First-principles data

CdSnO2 (P4mm) / rev-vdW-DF2 / lattice constant a: 3.974 Å / density: 6.274 g/cm³ / mean distance to the nearest neighbour: 2.224 Å
Ti3VC2N2 (Cm) / PBEsol / lattice constant a: 9.902 Å / lattice constant b: 2.972 Å / lattice constant c: 5.146 Å / density: 5.489 g/cm³ / mean distance to the nearest neighbour: 2.078 Å / β of the conventional cell: 99.90 °
NiCuAl2 (P2/m), (001) in-plane biaxial strain of +0.5% / PBEsol / lattice constant a: 4.311 Å / lattice constant b: 2.724 Å / lattice constant c: 4.681 Å / density: 5.737 g/cm³ / mean distance to the nearest neighbour: 2.523 Å / shortest distance from Cu to its first shell of neighbours: 2.523 Å
GdLaSiP9 (P21/m) / PBE+U / lattice constant a: 5.519 Å / lattice constant b: 9.736 Å / lattice constant c: 9.845 Å / β of the conventional cell: 104.8 °
NbWReS6, 2D sheet, uniaxial strain of -1% in the sheet plane, transverse to the shortest primitive vector / PBE / lattice constant a: 3.216 Å / lattice constant b: 16.48 Å / mean distance to the nearest neighbour: 2.407 Å / height between the outermost atoms: 3.219 Å / shortest distance from Nb to its first shell of neighbours: 2.448 Å / longest distance from Nb to its first shell of neighbours: 2.462 Å
Ca3SSe2 (P-6m2), P-6m2 order with 38% unlike pairs / PBE / lattice constant a: 4.095 Å / lattice constant c: 10.61 Å / density: 3.342 g/cm³ / mean distance to the nearest neighbour: 2.942 Å
Mn3Co6Ga2Si (I4/mmm), (001) in-plane biaxial strain of +1% / PBEsol / lattice constant a: 3.996 Å / lattice constant c: 16.68 Å / density: 8.552 g/cm³ / mean distance to the nearest neighbour: 2.419 Å / shortest distance from Ga to its first shell of neighbours: 2.442 Å / longest distance from Ga to its first shell of neighbours: 2.462 Å
germanium(II) sulfide, 2D sheet / PBEsol / lattice constant a: 3.737 Å / mean distance to the nearest neighbour: 2.375 Å / height between the outermost atoms: 2.420 Å
InGaAl4P6 (C222), -1.5% uniaxial strain along [010] / PBEsol / lattice constant a: 5.566 Å / lattice constant b: 16.29 Å / lattice constant c: 5.567 Å / density: 3.147 g/cm³ / mean distance to the nearest neighbour: 2.375 Å / shortest distance from In to its first shell of neighbours: 2.512 Å
η-Ta2N3 (Pnma) / PBEsol / lattice constant a: 8.170 Å / lattice constant b: 2.976 Å / lattice constant c: 8.094 Å / density: 13.63 g/cm³ / mean distance to the nearest neighbour: 2.118 Å; vs observed: a = 8.18, b = 2.968, c = 8.147 Å (powder X-ray diffraction, on the paper's own axes)
Cs2SrMn2F8 (R-3m) / PBE+U / lattice constant a: 6.497 Å / lattice constant c: 22.72 Å
delta2-molybdenum mononitride, (11-20) in-plane biaxial strain of +1.6% / PBEsol / lattice constant a: 2.857 Å / lattice constant c: 5.736 Å / density: 9.130 g/cm³ / mean distance to the nearest neighbour: 2.175 Å / shortest distance from N to its first shell of neighbours: 2.175 Å / longest distance from N to its first shell of neighbours: 2.182 Å; vs observed: unstrained MoN (phase not stated): density = 9180 kg/m³
CdHgZn2S4 (P1), Cm order with 46% unlike pairs / PBEsol / lattice constant a: 3.949 Å / lattice constant b: 6.831 Å / lattice constant c: 6.927 Å / density: 5.383 g/cm³ / mean distance to the nearest neighbour: 2.373 Å
PtNiGe2 (Pmn21), (001) in-plane biaxial strain of +0.5% / r2SCAN / lattice constant a: 3.637 Å / lattice constant b: 5.539 Å / lattice constant c: 5.975 Å / density: 11.01 g/cm³ / mean distance to the nearest neighbour: 2.427 Å / shortest distance from Ge to its first shell of neighbours: 2.413 Å
AlGaNSb (Pc), +1.5% [001] uniaxial strain / PBE / lattice constant a: 6.559 Å / lattice constant b: 7.879 Å / lattice constant c: 5.837 Å / density: 5.120 g/cm³ / mean distance to the nearest neighbour: 2.121 Å / shortest distance from N to its first shell of neighbours: 1.903 Å
CdZn3S2Se2 (P3m1), -3.6% biaxial strain in the (0001) plane / PBE / lattice constant a: 3.872 Å / lattice constant c: 13.63 Å / density: 4.976 g/cm³ / mean distance to the nearest neighbour: 2.412 Å / shortest distance from Cd to its first shell of neighbours: 2.535 Å / longest distance from Cd to its first shell of neighbours: 2.590 Å
NbAlN2 (P-3m1) / PBE / lattice constant a: 2.907 Å / lattice constant c: 5.354 Å / density: 6.268 g/cm³ / mean distance to the nearest neighbour: 2.098 Å / shortest distance from N to its first shell of neighbours: 2.046 Å / longest distance from N to its first shell of neighbours: 2.256 Å
orthorhombic molybdenum hemicarbide / LDA / lattice constant a: 4.690 Å / lattice constant b: 5.966 Å / lattice constant c: 5.149 Å / density: 9.401 g/cm³ / mean distance to the nearest neighbour: 2.075 Å / shortest distance from C to its first shell of neighbours: 2.075 Å; vs observed: a = 4.731 Å (powder XRD, on the paper's own axes), density = 9.18 g/cm³ (β, orthorhombic)
Ag2NiGeO4 (Pmm2), (001) in-plane biaxial strain of +2% / PBEsol / lattice constant a: 2.903 Å / lattice constant b: 3.839 Å / lattice constant c: 8.482 Å / density: 7.221 g/cm³ / mean distance to the nearest neighbour: 2.026 Å / shortest distance from O to its first shell of neighbours: 1.867 Å
HfZrNbN3 (P-3m1), +1.5% biaxial strain in the (0001) plane / PBEsol / lattice constant a: 3.215 Å / lattice constant c: 15.25 Å / density: 9.841 g/cm³ / mean distance to the nearest neighbour: 2.234 Å / shortest distance from N to its first shell of neighbours: 2.217 Å / longest distance from N to its first shell of neighbours: 2.295 Å
In2AsP (P-4m2), -1% [001] uniaxial strain / PBE / lattice constant a: 4.309 Å / lattice constant c: 6.016 Å / density: 4.987 g/cm³ / mean distance to the nearest neighbour: 2.613 Å / shortest distance from P to its first shell of neighbours: 2.598 Å / longest distance from P to its first shell of neighbours: 2.598 Å
magnesium scandium sulfide thiospinel / PBEsol / lattice constant a: 10.57 Å / density: 2.724 g/cm³ / mean distance to the nearest neighbour: 2.473 Å; vs observed: a = 10.63 Å (spinel)
InAl2N3 (Cmc21), -1% biaxial strain in the (001) plane / r2SCAN / lattice constant a: 9.662 Å / lattice constant b: 5.555 Å / lattice constant c: 5.229 Å / density: 4.988 g/cm³ / mean distance to the nearest neighbour: 1.923 Å / shortest distance from N to its first shell of neighbours: 1.877 Å
cobalt monoboride (Pnma), (001) in-plane biaxial strain of -0.8% / LDA / lattice constant a: 4.997 Å / lattice constant b: 3.008 Å / lattice constant c: 3.883 Å / density: 7.937 g/cm³ / mean distance to the nearest neighbour: 1.934 Å / shortest distance from B to its first shell of neighbours: 1.826 Å; vs observed: CoB (Pnma): a = 5.243, b = 3.037, c = 3.948 Å (diffraction, on the paper's own axes); unstrained CoB (orthorhombic, Pnma): density = 7.25 g/cm³